Computed values

1. K3Sb4O10(BO3) (space group P-1): r2SCAN meta-GGA volume per atom 14.3 Å³ per atom [experimental value: volume = 14.25 Å³/atom (diffraction)]
2. Bi2TeBr (space group R-3m): optB86b-vdW volume per atom 35.1 Å³ per atom
3. ZnZrNb2O8 (space group P2): r2SCAN+rVV10 volume per atom 11.5 Å³ per atom
4. Li2Ca3C4 (space group I4/mmm): r2SCAN meta-GGA volume per atom 15.8 Å³ per atom
5. orthorhombic Ti3Sn: r2SCAN meta-GGA volume per atom 18.1 Å³ per atom
6. Li2BaGeS4 (space group I-42m): r2SCAN meta-GGA volume per atom 22.6 Å³ per atom
7. SrTaN2 (space group R-3m): r2SCAN meta-GGA volume per atom 13.2 Å³ per atom
8. TlCuSe2 (space group P-4m2): r2SCAN+rVV10 volume per atom 25.3 Å³ per atom [experimental value: TlCuSe2 (I-42d): volume = 24.81 Å³/atom (diffraction)]
9. PdTlSb (space group P213): r2SCAN meta-GGA volume per atom 24.8 Å³ per atom
10. ScRh2Zn3 (space group P-3m1): r2SCAN meta-GGA volume per atom 14.6 Å³ per atom
11. ThAsSe (space group P4/nmm): r2SCAN+rVV10 volume per atom 24.1 Å³ per atom
12. PbNb2CCl2 (space group P-3m1): GGA-PBEsol volume per atom 19.5 Å³ per atom
13. cesium tetratellurite (space group R3m): r2SCAN meta-GGA volume per atom 20.4 Å³ per atom
14. Sn2OBrF (space group C2/m): rev-vdW-DF2 volume per atom 24.1 Å³ per atom
15. RbBaLaTi3O9 (space group Cm): r2SCAN meta-GGA volume per atom 12.6 Å³ per atom
16. LaCu6P2 (space group P4/mmm): r2SCAN meta-GGA volume per atom 14.6 Å³ per atom
17. RbNaBaH4 (space group I4mm): rev-vdW-DF2 volume per atom 18.6 Å³ per atom
18. PbGeCl2F2 (space group Cm): r2SCAN meta-GGA volume per atom 20.5 Å³ per atom
19. Mo2Zn9Al3 (space group P-3m1): r2SCAN meta-GGA volume per atom 15.8 Å³ per atom
20. Bi2TeO6 (space group P21/c): r2SCAN+D4 volume per atom 13.1 Å³ per atom
21. GdFe2H6 (space group F-43m): r2SCAN meta-GGA volume per atom 8.0 Å³ per atom
22. AgMo6S8 (space group R-3): r2SCAN meta-GGA volume per atom 18.3 Å³ per atom
23. cesium pyrosulfate (space group C2): r2SCAN meta-GGA volume per atom 22.8 Å³ per atom
24. FeNiPtGe (space group Pmmm): r2SCAN meta-GGA volume per atom 13.0 Å³ per atom
25. HfNiGe (space group Pnma), spin-restricted: r2SCAN meta-GGA volume per atom 15.1 Å³ per atom
26. BaRh2Ge2 (space group I4/mmm): GGA-PBE volume per atom 21.6 Å³ per atom
27. LuInGa2O6 (space group Cm): r2SCAN meta-GGA volume per atom 12.6 Å³ per atom
28. BaSr2UN4 (space group Fmm2): r2SCAN meta-GGA volume per atom 18.7 Å³ per atom
29. CaY2H4O2 (space group Imm2): r2SCANh volume per atom 12.5 Å³ per atom
30. MgCoH2 (space group P4/mmm): r2SCAN meta-GGA volume per atom 8.3 Å³ per atom
31. Sr3(CN2)F4 (space group Cmmm): r2SCAN meta-GGA volume per atom 16.3 Å³ per atom
32. CaZn2SiH2 (space group P-3m1): r2SCAN meta-GGA volume per atom 14.9 Å³ per atom